DFT results

HSE06@PBE run on monoclinic Al2Ga2P3As [Pm], +1.6% uniaxial strain parallel to [100] finished: computed band gap = 1.84 eV
PBE0@PBE run on tetragonal Sn5MgO6 [P4mm], +1.6% (001) biaxial strain, out-of-plane dimension fixed finished: computed band gap = 1.87 eV
PBE0@PBE run on monoclinic Li2TaNbO6 [C2], +2% uniaxial strain parallel to [001] finished: computed band gap = 6.57 eV
PBEsol run on orthorhombic RePtS2Te2 [Imm2] finished: computed band gap = 0.00 eV
PBE run on TiWB3 [Cmcm] finished: computed band gap = 0.00 eV
PBEsol run on monoclinic ZrVSe4 [Pc], (001) biaxial strain, ε = -1.2% finished: computed band gap = 0.00 eV
HSE06@PBE run on tetragonal MgZnO2 [P4/mmm], (100) biaxial strain, ε = -0.75% finished: computed band gap = 3.29 eV [experiment: Mg0.5Zn0.5O (alloy): band gap 4.5 eV (film)]
HSE06@PBE run on rhombohedral GaP [R-3m], (0001) biaxial strain, ε = -1.5% finished: computed band gap = 1.25 eV [experiment: unstrained GaP (F-43m): band gap 2.2 eV]
WC run on LiAs [P4/mmm] finished: computed band gap = 0.00 eV
GLLB-SC run on CaCdBr4 [P2/m], +3% uniaxial strain along [001] finished: computed band gap = 5.02 eV
HSE06 run on orthorhombic Sc3AlGaN5 [Imm2] finished: computed band gap = 1.96 eV
LAK run on cubic SrHF [F-43m], (001) biaxial strain, ε = +0.75% finished: computed band gap = 4.86 eV
r2SCAN run on orthorhombic Pt2NiGe2 [Amm2], 7.5 GPa finished: computed band gap = 0.00 eV
HSE06 run on orthorhombic MgCdSn2O4 [Amm2] finished: computed band gap = 0.66 eV
PBE+D4+SOC run on cubic LaAlO3 [Pm-3m], 6 GPa finished: computed band gap = 3.57 eV [experiment: LaAlO3 (R-3c) at ambient pressure: band gap 5.6 eV (single crystal, optical measurement)]
vdW-DF-C09 run on Li7Pb2 [Cmmm], +1.5% uniaxial strain along [100], other dimensions held finished: computed band gap = 0.00 eV
WC run on orthorhombic MnCoPtNi [Imma], (001) biaxial strain, ε = -3% finished: computed band gap = 0.00 eV
optB86b-vdW run on orthorhombic MnFeCo2Ni4 [Pmm2] finished: computed band gap = 0.00 eV
B3PW91 run on monoclinic GeSi7 [Pm], -1.2% uniaxial strain parallel to [001] finished: computed band gap = 1.36 eV
HSE06@PBE run on trigonal NaSbTe2 [P3m1] finished: computed band gap = 0.68 eV [experiment: NaSbTe2 (alloy, Fm-3m): band gap 0.47 eV]
HSE06@PBE run on trigonal Ga2PAs [P3m1], 1.5 GPa finished: computed band gap = 1.68 eV [experiment: GaP0.5As0.5 (alloy, F-43m) at ambient pressure: band gap 2.05 eV]
PBE+D3(BJ) run on GeSiCSn [R3m], -3% biaxial strain in the (0001) plane, other dimensions held finished: computed band gap = 0.00 eV
PBE run on rock-salt CrN [Fm-3m], on the lattice of VN finished: computed band gap = 0.00 eV
PBEsol run on tetragonal Sr2NbTiO6 [P4/mmm], 3 GPa finished: computed band gap = 0.00 eV
HSE06 run on tetragonal ZnCr2O4 [I41/amd] finished: computed band gap = 4.34 eV
HSEsol run on SnScSbTe4, 2D sheet finished: computed band gap = 0.82 eV
HSE06 run on PbFI, 2D sheet, biaxially strained in plane by +0.75% finished: computed band gap = 3.21 eV
HSE06@PBE run on hexagonal diamond Si [P63/mmc], -1% biaxial strain in the (10-10) plane finished: computed band gap = 0.82 eV [experiment: unstrained Si (4-layer polytype, P63/mmc): band gap 1.2 eV (optical transmission)]
HSE06@PBE run on double perovskite Ba2ZnMoO6, -2.25% (001) biaxial strain, out-of-plane dimension fixed finished: computed band gap = 4.06 eV
PBE0@PBE run on monoclinic Mo2S3Se [P21/m], [010] axis strained by +1.5%, remaining dimensions unchanged finished: computed band gap = 1.85 eV [experiment: Mo2S3Se (alloy, P63/mmc): optical gap 1.79 eV (1 layer, photoluminescence)]
r²SCAN+D3(BJ) run on triclinic H2SeO3 [P1] finished: computed band gap = 4.83 eV
GFN1-xTB (tight binding) run on Ti2WMoS8 [P3m1] (remark: doubtful: it relaxed to a cell whose proportions differ from the given one's by over 8%) finished: computed band gap = 0.00 eV